ordered Hf<sub>0.5</sub>Zr<sub>0.5</sub>V<sub>5</sub> (C2/m), -0.8% biaxial strain parallel to (001)
functional: DFT (PBEsol)
electronic DOS in a window of about ±0.4 eV centered on the Fermi energy: 1.611 states/eV per atom
E<sub>strained</sub> − E<sub>unstrained</sub>: 0.710 meV atom⁻¹
avg. in-plane stress (+ = tension): -1.015 GPa

Au<sub>4</sub>La<sub>3</sub>LuO<sub>4</sub> (I4mm)
functional: DFT (PBEsol)
remark: without LO-TO splitting
highest phonon wavenumber at q = 0 (without LO–TO splitting): 563 cm⁻¹

D022 Pd<sub>3</sub>V (I4/mmm), -2% biaxial strain parallel to (001)
functional: DFT (PBEsol)
volume per atom: 13.8 Å³/atom
experimental value: unstrained Pd3V (I4/mmm): volume = 14.34 Å³/atom (diffraction)

Cd<sub>2</sub>Cl<sub>2</sub>F<sub>4</sub>KTl (I4mm), at p = 1 GPa
functional: DFT (r2SCAN)
lowest zone-centre optic mode frequency (negative when imaginary): 54.09 cm⁻¹

B2 RuAl (Pm-3m)
functional: PET-OMAD-S (machine-learned potential)
Voigt–Reuss–Hill shear modulus: 98.94 GPa
VRH-averaged elastic modulus E: 255.6 GPa
stiffness matrix element C11: 299.8 GPa
stiffness matrix element C12: 157.2 GPa
stiffness matrix element C44: 123.2 GPa
ω<sub>max</sub>(Γ) of the simulation cell: 354.7 cm⁻¹
experimental value: shear modulus = 106 GPa (polycrystal, experimental column of Table 8), Young's modulus = 267 GPa

LaO<sub>4</sub>Pt (P-1)
functional: hybrid DFT (HSE06)
remark: doubtful: the run may have ended in a false, metastable or unconverged electronic or spin state; without LO-TO splitting
highest phonon wavenumber at q = 0 (without LO–TO splitting): 1048 cm⁻¹

YV2Ga2 (I4/mmm), at 20 GPa
functional: PET-OMat-S (machine-learned potential)
remark: without LO-TO splitting
highest phonon wavenumber at q = 0 (without LO–TO splitting): 320 cm⁻¹

hafnon (HfO<sub>4</sub>Si), -1.5% biaxial strain parallel to (001)
functional: OFR2
calculated minimum vertical band gap: 6.057 eV

Au4In7Cu (P-43m)
functional: DFT (PBEsol)
bulk elastic modulus: 75 GPa

MgGeSe2 (R-3m)
functional: DFT (PBEsol)
remark: without LO-TO splitting
highest phonon wavenumber at q = 0 (without LO–TO splitting): 243 cm⁻¹

Ca<sub>2</sub>GaSn (Amm2)
functional: MS-PBEl
electronic DOS in a window of about ±0.2 eV centered on the Fermi energy: 0.306 states/eV per atom
Fermi-surface average of v<sub>F</sub>: 4.702 10⁵ m/s

Ga<sub>2</sub>P<sub>4</sub>SiZn (I-42m)
functional: DFT (LDA)
ω<sub>max</sub>(Γ) of the simulation cell: 476.0 cm⁻¹

Cu<sub>2</sub>O<sub>2</sub>PbSe<sub>2</sub>Sr (P3m1), same cell size and shape as SrPbCu<sub>2</sub>O<sub>2</sub>S<sub>2</sub>
functional: rVV10
electronic DOS in a window of about ±0.2 eV centered on the Fermi energy: 0.781 states/eV per atom

AsCdScSe (R3m)
functional: PET-OMat-S (machine-learned potential)
enthalpy of formation: -0.77 eV/atom

AuCu<sub>2</sub>Rh (P4/mmm)
functional: PET-OMAD-S (machine-learned potential)
remark: doubtful: it relaxed to a cell whose proportions differ from the given one's by over 8%; without LO-TO splitting
highest phonon wavenumber at q = 0 (without LO–TO splitting): 227 cm⁻¹

Bi<sub>2</sub>KMg<sub>4</sub>Sb (P4/mmm)
functional: DFT (r2SCAN)
remark: without LO-TO splitting
highest phonon wavenumber at q = 0 (without LO–TO splitting): 269 cm⁻¹